Computed values

formula; symmetry; case; theory; remark; result; expt.
Ag2SiTe3; Cmc21; (010) surface, 3.8 Å film; PET-OMat-S (machine-learned potential); -; surface energy 0.16 J/m2; -
SrTeO3; P21/c; S substituting for O (site 3 of 3), 1 in 24; PBEsol; -; substitution energy 2.39 eV; -
Sc4Ge2O; I4/mmm; (100) surface, 10.3 Å film; vdW-DF3-opt1; doubtful: it includes the strain energy of another functional's geometry; surface energy 1.42 J/m2; -
NaBaHgBi; F-43m; -; r²SCAN; -; mean electron mass 0.19 m_e; -
tetragonal PdAu8; I4/mmm; -; EAM (force field); -; "shear modulus (Hill average) 30.25 GPa; Young's modulus (Hill average) 85.68 GPa; elastic constant C11 222.3 GPa; elastic constant C12 129.7 GPa; elastic constant C13 159.4 GPa; elastic constant C33 191.8 GPa"; -
rhombohedral Al5P2As2Sb; R3m; -; PBEsol; doubtful: the gap is so narrow that the bands may be inverted; hole mass (harmonic mean over directions) 0.281 m_e; -
(010) monoclinic Cd2SeTe surface; Cm; 11.1 Å slab; HISS; -; calculated smallest direct gap 2.380 eV; -
monoclinic GaAl2PSb2; Cm; neutral antimony self-interstitial, 30-atom supercell, referenced to the pure elements; PBEsol; doubtful; defect formation energy 2.43 eV; -
Bi2O2BrI; P4mm; sheet, 2 layers; rVV10; -; mean electron mass 0.22 m_e; -
tetragonal Ti5ZnSb2; I4/mcm; -; LDA; -; density of states within about 0.4 eV of the Fermi level 1.068 states/eV per atom; -
(11-20) trigonal LaAuAs surface; P3m1; 6.6 Å slab; MS-PBEl; -; work function 3.42 eV; -
Sn2S3Se; P-1; sheet, 1 layer; rVV10; doubtful; hole mass (harmonic mean over directions) 0.498 m_e; -
ZrCoNi5Si6; Cmm2; -; PBEsol; -; mean distance from Ni to its 10 nearest neighbours 2.428 Å; -
(10-10) hexagonal Ca2Mg3Zn surface; P6_3/mmc; 5.3 Å slab; r²SCAN; -; surface energy 0.72 J/m2; -
Ta3NbMo4; P4/mmm; Ti substituting for Ta (site 3 of 3), 1 in 12; HSE06; -; density of states within about 0.4 eV of the Fermi level 0.680 states/eV per atom; -
tetragonal Ba2ZnGa3Al4; P-4m2; neutral aluminum vacancy defect (site 2 of 3), 30-atom supercell, referenced to the pure elements; r2SCAN+SOC; doubtful: it includes the strain energy of another functional's geometry; defect formation energy 1.02 eV; -
tetradymite-type Sb2SeTe2; -; -; HSE06; -; "calculated widest gap near the Fermi level 0.469 eV; calculated gap between filled and empty levels 0.469 eV"; band gap 0.34 eV (296 K, optical transmission)
MgNbOsGa; F-43m; -; HISS; -; "calculated widest gap near the Fermi level 1.189 eV; calculated gap between filled and empty levels 1.189 eV"; -
Ba2In2O5; C2/m; -; r²SCAN; -; energy of formation -2.25 eV/atom; -
ZrRh2; -; (100) film, about 11 Å thick; PBEsol; -; work function 3.97 eV; -
Mg3Al13; Amm2; neutral Al vacancy (site 7 of 7), 32-atom cell; HSE06; doubtful: the k-mesh, or the interpolation on it, may be too coarse; density of states within about 0.4 eV of the Fermi level 0.320 states/eV per atom; -
trigonal RbScGeBr6; P312; titanium atom occupying a scandium lattice site, 1 out of 6; DD-RSH-CAM; -; "calculated gap between filled and empty levels 4.604 eV; net spin moment of the cell 1 μB; largest spin moment on one atom 0.924 μB"; -
alpha-SrSiO3; C2/c; In substituting for Sr (site 2 of 2), 1 in 6; HSE06; -; "calculated widest gap near the Fermi level 2.365 eV; calculated gap between filled and empty levels 1.526 eV; net spin moment of the cell 1 μB; largest spin moment on one atom 0.238 μB"; -
ScPtSn; P63mc; (10-10) surface, 7.8 Å film; PBEsol; -; work function 4.76 eV; -
Ta2PtAl3; R-3m; neutral N interstitial, 24-atom cell; HSE12; -; density of states within about 0.4 eV of the Fermi level 0.239 states/eV per atom; -
MoCoGe; Pnma; (001) surface, 10.4 Å film; r2SCAN+rVV10; -; surface energy 2.73 J/m2; -
monoclinic Ba2Zn3In2; C2/m; neutral zinc self-interstitial, simulation box of 28 atoms; PBEsol; -; density of states within about 0.4 eV of the Fermi level 0.669 states/eV per atom; -
orthorhombic ZnTe (zinc telluride); Pmmn; (100) surface, 8.6 Å slab; r²SCAN; -; "mean distance to the nearest neighbour 2.604 Å; distance between the film's outermost nuclei 6.931 Å; shortest distance between two atoms 2.586 Å"; -
Ti4MoNi; P4/mmm; (110) surface, 6.6 Å film; r²SCAN; -; "mean distance to the nearest neighbour 2.558 Å; distance between the film's outermost nuclei 4.474 Å; shortest distance between two atoms 2.457 Å"; -
(11-20) trigonal Cd3HgTe4 surface; P3m1; 9.2 Å slab; r²SCAN; -; surface energy 0.20 J/m2; -
YC; C2/m; (010) surface, 8.7 Å film; r²SCAN; -; "mean distance to the nearest neighbour 1.884 Å; distance between the film's outermost nuclei 6.908 Å; shortest distance between two atoms 1.344 Å"; -
rhombohedral LaY3Hf3ZrO14; R-3m; -; r²SCAN; -; energy of mixing from LaY3Hf4O14 and LaY3Zr4O14 in the R-3m structure 0.724 meV/atom; -